First-principles data

Formula & Space group & Case & Theory & Remark & Result & expt. \\
\hline
CdI2-type hafnium disulphide & - & with -1% equibiaxial strain applied parallel to (0001) & PBE+D3(BJ) & - & calculated width of the largest electronic gap close to E_F 0.819 eV; calculated ε(lowest unoccupied) − ε(highest occupied) 0.819 eV & unstrained HfS2 (P-3m1): band gap 1.96 eV \\
B12AsP & R3m & neutral As-on-P antisite, 56-atom cell & HSE06@PBE & - & calculated width of the largest electronic gap close to E_F 3.312 eV; calculated ε(lowest unoccupied) − ε(highest occupied) 3.312 eV & - \\
trigonal LuF3 (lutetium trifluoride) & P-3c1, no. 165 & - & HSE06@PBE & - & calculated width of the largest electronic gap close to E_F 10.06 eV; calculated ε(lowest unoccupied) − ε(highest occupied) 10.06 eV & - \\
orthorhombic Al3NP2 & C222, no. 21 & C_N center, 1 of 4 replaced & r2SCAN meta-GGA & - & calculated width of the largest electronic gap close to E_F 0.651 eV; calculated ε(lowest unoccupied) − ε(highest occupied) 0.000 eV & - \\
trigonal ordered Hf0.5Zr0.5SSe & P-3m1, no. 164 & Cl_Se center, 1 of 8 replaced & PBE+D3(BJ) & - & calculated width of the largest electronic gap close to E_F 0.362 eV; calculated ε(lowest unoccupied) − ε(highest occupied) 0.000 eV & - \\
MgZn2O3 & P31m & - & DFT (PBE) & - & calculated width of the largest electronic gap close to E_F 1.503 eV; calculated ε(lowest unoccupied) − ε(highest occupied) 1.503 eV & MgZn2O3 (alloy, P63mc): band gap 3.99 eV (film, optical transmission) \\
orthorhombic ordered In0.75Al0.25P0.5As0.5 & Pmm2, no. 25 & Si_P center (next to 4 In), 1 of 8 replaced & mBJ & - & calculated width of the largest electronic gap close to E_F 1.291 eV; calculated ε(lowest unoccupied) − ε(highest occupied) 0.000 eV & - \\
ZrNCl & R-3m & - & r2SCAN+D3(BJ) & - & calculated width of the largest electronic gap close to E_F 2.062 eV; calculated ε(lowest unoccupied) − ε(highest occupied) 2.062 eV & band gap 3.0 eV \\
rhombohedral ZnS (zinc sulphide) & R3m, no. 160 & As_S center (site 1 of 3), 1 of 12 replaced & revPBE & doubtful: the moment doesn't fit the electron count, so bands are partly filled on this k-mesh & calculated width of the largest electronic gap close to E_F 1.833 eV; calculated ε(lowest unoccupied) − ε(highest occupied) 0.000 eV & undoped ZnS (phase not stated): band gap 3.7 eV (bulk) \\
monoclinic Be2Cd2HgTe5 & Cm, no. 8 & - & r2SCAN meta-GGA & - & calculated width of the largest electronic gap close to E_F 1.069 eV; calculated ε(lowest unoccupied) − ε(highest occupied) 1.069 eV & - \\
monoclinic ordered Ga0.75Al0.25N & Pm, no. 6 & Si_Ga center (site 1 of 3), 1 of 12 replaced & DFT-LDA & - & calculated width of the largest electronic gap close to E_F 2.524 eV; calculated ε(lowest unoccupied) − ε(highest occupied) 0.000 eV & Ga0.75Al0.25N (alloy, amorphous): optical gap 4.1 eV (film, from transmission cutoff near 300 nm, UV-visible transmission) \\
trigonal InGaAlP3 & P3m1, no. 156 & In_Al^× center, 24-atom supercell & HSE06@PBE & - & calculated width of the largest electronic gap close to E_F 1.927 eV; calculated ε(lowest unoccupied) − ε(highest occupied) 1.927 eV & - \\
zinc-blende beryllium sulphide & F-43m, no. 216 & As_S center, x_As = 6.25% & HSE06 hybrid DFT & - & calculated width of the largest electronic gap close to E_F 3.003 eV; calculated ε(lowest unoccupied) − ε(highest occupied) 0.000 eV; highest spin moment of any atom 0.175 μ_B & undoped BeS (F-43m): band gap 5.5 eV \\
SnGe7SSe7 & Pm & - & HSEsol & - & calculated width of the largest electronic gap close to E_F 1.073 eV; calculated ε(lowest unoccupied) − ε(highest occupied) 1.073 eV & - \\
GeSi5 & I-4m2 & - & HSE06@PBE & - & calculated width of the largest electronic gap close to E_F 1.115 eV; calculated ε(lowest unoccupied) − ε(highest occupied) 1.115 eV & - \\
cubic ordered ZnTe0.75S0.25 & P-43m, no. 215 & Cu_Zn center, x_Cu = 6.25% & DFT (PBE) & - & calculated width of the largest electronic gap close to E_F 0.853 eV; calculated ε(lowest unoccupied) − ε(highest occupied) 0.000 eV & - \\